Calculated properties

1. F2SSeZn2 [No. 1]: r2SCAN average high-frequency dielectric constant 3.519, static refractive index n(0) averaged over directions 1.876
2. CdTe [No. 156]: PBEsol (remark: doubtful) average high-frequency dielectric constant 8.966, static refractive index n(0) averaged over directions 2.994; vs expt.: CdTe (F-43m): refractive index 2.69 (single crystal, typical value); CdTe (zincblende, F-43m): electronic permittivity 6.9
3. NbO10P2Sb [No. 99]: PBEsol average high-frequency dielectric constant 4.083, static refractive index n(0) averaged over directions 2.021, optical birefringence (extraordinary minus ordinary) 0.004
4. Ga2Li2S2SeTe [No. 5]: r2SCAN average high-frequency dielectric constant 5.385, static refractive index n(0) averaged over directions 2.320
5. LaLuNb2S8 [No. 82]: r2SCAN (remark: doubtful) average high-frequency dielectric constant 8.306, static refractive index n(0) averaged over directions 2.882
6. NiAs-type MgS [P63/mmc]: LDA average high-frequency dielectric constant 5.553, static refractive index n(0) averaged over directions 2.356, optical birefringence (extraordinary minus ordinary) 0.008; vs expt.: MgS (Fm-3m): refractive index 2.271 (at 589 nm, 298 K); MgS (rock-salt, Fm-3m): electronic permittivity 5.11
7. BaCa3O5Sr [No. 8]: PBEsol average high-frequency dielectric constant 4.009, static refractive index n(0) averaged over directions 2.002
8. SrPbO2 [Pmmn]: PBEsol average high-frequency dielectric constant 5.221, static refractive index n(0) averaged over directions 2.285
9. Bi2NbO8Ta [No. 5]: SG4 average high-frequency dielectric constant 6.595, static refractive index n(0) averaged over directions 2.568
10. SeZn [No. 8]: r2SCAN average high-frequency dielectric constant 6.332, static refractive index n(0) averaged over directions 2.516; vs expt.: SeZn (F-43m): electronic permittivity 5.7, refractive index 2.4 (infrared)
11. AgAl3As2Te2 [P-4m2], -0.8% biaxial strain in the (100) plane: PBEsol (remark: doubtful) average high-frequency dielectric constant 9.539, static refractive index n(0) averaged over directions 3.088
12. O12Sb6W [No. 148]: r2SCAN average high-frequency dielectric constant 4.689, static refractive index n(0) averaged over directions 2.166, optical birefringence (extraordinary minus ordinary) 0.165
13. La4S4SeTe [No. 12]: r2SCAN average high-frequency dielectric constant 5.367, static refractive index n(0) averaged over directions 2.317
14. monoclinic Ga2Se3, biaxial ε∥ = +0.8%, (001) plane: PBEsol (remark: doubtful) average high-frequency dielectric constant 8.397, static refractive index n(0) averaged over directions 2.898; vs expt.: unstrained Ga2Se3 (F-43m): refractive index 2.7 (Wemple-DiDomenico fit to the index from reflectance below the gap); unstrained Ga2Se3 (phase not stated): electronic permittivity 8.9
15. AlCsF4 [No. 123]: r2SCAN+D4 average high-frequency dielectric constant 2.187, static refractive index n(0) averaged over directions 1.479, optical birefringence (extraordinary minus ordinary) -0.025
16. AlInO6Y2 [No. 8]: r2SCAN average high-frequency dielectric constant 3.791, static refractive index n(0) averaged over directions 1.947
17. AlCaGaTe4 [No. 125]: PBEsol (remark: doubtful) average high-frequency dielectric constant 9.920, static refractive index n(0) averaged over directions 3.150
18. Mg2CuGaSe4 [I-42m], +2.4% uniaxial strain along [110]: PBEsol (remark: doubtful) average high-frequency dielectric constant 7.387, static refractive index n(0) averaged over directions 2.718
19. Au2CdHfSe2Te2 [No. 42]: PBEsol (remark: doubtful) average high-frequency dielectric constant 12.46, static refractive index n(0) averaged over directions 3.530
20. OPoSr2 [No. 129], [001]–[110] shear strain: +4.5%: r2SCAN+D3(BJ) average high-frequency dielectric constant 5.287, static refractive index n(0) averaged over directions 2.299
21. AgIrS2 [P-3m1], on the lattice of NaIrS2: PBEsol (remark: doubtful) average high-frequency dielectric constant 21.36, static refractive index n(0) averaged over directions 4.622
22. CaH6Mg2 [No. 123]: EV93 average high-frequency dielectric constant 3.404, static refractive index n(0) averaged over directions 1.845, optical birefringence (extraordinary minus ordinary) -0.117
23. CsHTe3 [P21]: PBEsol (remark: doubtful) average high-frequency dielectric constant 8.246, static refractive index n(0) averaged over directions 2.872
24. In2P2S2SeTe5 [No. 1], uniaxial strain ∥ [010]: +0.5%: r2SCAN (remark: doubtful) average high-frequency dielectric constant 8.150, static refractive index n(0) averaged over directions 2.855
25. As2Au2Cs3Rb [No. 6], at the lattice parameters of Cs3RbAu2Sb2: r2SCAN (remark: doubtful) average high-frequency dielectric constant 6.133, static refractive index n(0) averaged over directions 2.477
26. KNaP2Zn2 [No. 99]: PBEsol (remark: doubtful) average high-frequency dielectric constant 8.922, static refractive index n(0) averaged over directions 2.987
27. In2S3 [No. 12], under biaxial strain of +3% in the (001) plane, other dimensions fixed: r2SCAN average high-frequency dielectric constant 6.963, static refractive index n(0) averaged over directions 2.639; vs expt.: In2S3 (γ, P-3m1): refractive index 2.84 (300 K, Sb-doped); unstrained In2S3 (I41/amd): electronic permittivity 6.5
28. Sc2Sn2O7 [C2/m]: PBEsol average high-frequency dielectric constant 4.027, static refractive index n(0) averaged over directions 2.007
29. AgAuO2Pb [No. 15]: r2SCAN average high-frequency dielectric constant 7.270, static refractive index n(0) averaged over directions 2.696
30. CuKTe [No. 187]: PBEsol (remark: doubtful) average high-frequency dielectric constant 8.261, directionally averaged lattice thermal conductivity κL at 300 K 3.081 W/mK, κ_lat ⊥ c at 300 K 4.067 W/mK, κL,c(300 K) 1.109 W/mK, directionally averaged lattice thermal conductivity at 300 K without isotope scattering 3.123 W/mK, static refractive index n(0) averaged over directions 2.874
31. AuI7PbSn [No. 1]: PBEsol (remark: doubtful) average high-frequency dielectric constant 9.562, static refractive index n(0) averaged over directions 3.092
32. ordered SrSe0.5S2.5 [No. 1]: PBEsol (remark: doubtful) average high-frequency dielectric constant 7.414, static refractive index n(0) averaged over directions 2.723